Y3Pd4 (space group R-3, No. 148), Ni_Pd (site 2 of 3), 1 in 16 by r²SCAN → substitution energy 1.24 eV
PdNiSi2 (space group P21/m, No. 11), (001) facet, 5.9 Å film by r²SCAN → density of states within about 0.2 eV of the Fermi level 0.509 states/eV per atom
cotunnite (PbCl2) (space group Pnma, No. 62) by HSE06@PBE → theoretical smallest direct gap 5.003 eV; vs expt.: band gap = 4.86 eV (probably a direct gap, at an unstated temperature, from optical spectra, on microcrystals embedded in NaCl)
Na2Cu4S3 (space group C2/m, No. 12), Va_S^{0} (site 3 of 3), 36-atom cell by r²SCANh → theoretical widest gap near the Fermi level 1.157 eV, theoretical gap between filled and empty levels 1.157 eV
Lu4IrCuZn2 (space group R-3m, No. 166) by GGA-PBEsol → elastic constant C44 40.11 GPa, Poisson's ratio (Hill average) 0.293, longitudinal speed of sound in a polycrystal 3.643 km/s, transverse speed of sound in a polycrystal 1.970 km/s, elastic Debye temperature 244.6 K
CdAl2HfO6 (space group P-3m1), (11-20) surface, 5.1 Å film by GGA-PBE → surface energy 0.82 J/m2
Al3Ge (space group P63/mmc, No. 194) by MACE-MPA-0 (machine-learned potential) → volume 17.0 Å³/atom
Co2GaAl2 (space group P3m1, No. 156) by GGA-PBEsol → lattice constant a 3.980 Å, lattice constant c 4.826 Å
Ga5PAs4 (space group Cm, No. 8), P_Ga^{0} (site 5 of 5), 30-atom cell by GGA-PBE (remark: doubtful) → net spin moment of the cell 0.222 μB, largest spin moment on one atom 0.028 μB
TiNbAl6 (space group C2/m, No. 12), Zn_Al (next to 8 Al, 1 Nb and 3 Ti), 1 in 18 by TPSS (remark: doubtful: it includes the strain energy of another functional's geometry) → substitution energy 0.46 eV
Si3CGe2 (space group Cm, No. 8) by r²SCAN → lattice constant a 13.63 Å, lattice constant b 3.602 Å, lattice constant c 8.607 Å, β of the conventional cell 105.9 °
Hf2P3I3 (space group Pm, No. 6) by PBE+D3(BJ) → mean spacing of the layers 9.062 Å
BiSb3Se3Te3 (space group Cm, No. 8), As_Se (next to 3 Sb), 1 in 9 by SevenNet-l3i5 (machine-learned potential) (remark: doubtful: it includes the strain energy of another functional's geometry) → substitution energy 0.70 eV
BiSbSeTe2 (space group R3m), sheet, 3 layers by LDA (remark: doubtful) → electron affinity 4.83 eV
BiSbTe3 (space group P2/m, No. 10), ultrathin sheet, 1 layer by HSE06@PBE → theoretical smallest direct gap 1.394 eV
TiPtSi2 (space group Pmn21, No. 31) by r²SCAN → lattice constant a 3.990 Å, lattice constant b 5.661 Å, lattice constant c 5.094 Å, density 8.635 g/cm³, mean distance to the nearest neighbour 2.544 Å, shortest distance between two atoms 2.515 Å
Mg2CdZnTeSO2 (space group Pm, No. 6) by r²SCAN (remark: doubtful: the gap is so narrow that the bands may be inverted) → hole mass (harmonic mean over directions) 0.362 m_e
HfSTe (space group P3m1), sheet, 3 layers by LDA → density of states within about 0.2 eV of the Fermi level 0.248 states/eV per atom
Be2YNbSi2 (space group P-3m1, No. 164) by GGA-PBE → density of states within about 0.4 eV of the Fermi level 0.249 states/eV per atom
SrCl2 (space group Pnnm, No. 58), (010) facet, 6.6 Å film by r²SCAN+D3(BJ) (remark: doubtful: it includes the strain energy of another functional's geometry) → surface energy 0.36 J/m2
Sb4SeS5 (space group Cm), sheet, 2 layers by PBE0@PBE (remark: doubtful) → electron affinity 4.45 eV
In3GaAs4 (space group P1, No. 1), Va_In^{0} (site 3 of 3), 32-atom cell by GGA-PBEsol → mean outward shift of the defect site's first shell of neighbours -0.415 Å, largest shift of a host atom 0.508 Å
ZrTiS4 (space group P-3m1, No. 164), As_S (next to 3 Ti), under +1% of biaxial strain in the (0001) plane, 25% As by PBE+D3(BJ) → lattice constant a 3.543 Å, lattice constant c 11.16 Å, mean distance from the doped site to its 3 nearest neighbours 2.633 Å, change in volume per atom -0.233 %
Co, (0001) film, about 12 Å thick, with Pd for the outermost Co by PW91 → net magnetic moment 1.14 μB/atom